Computed values

DFT (PBE) run on SnP3 (space group R-3m), at 4 GPa finished: atomic volume = 19.8 Å3/atom; vs observed: SnP3 (R-3m) at ambient pressure: volume 20.65 Å³/atom (diffraction)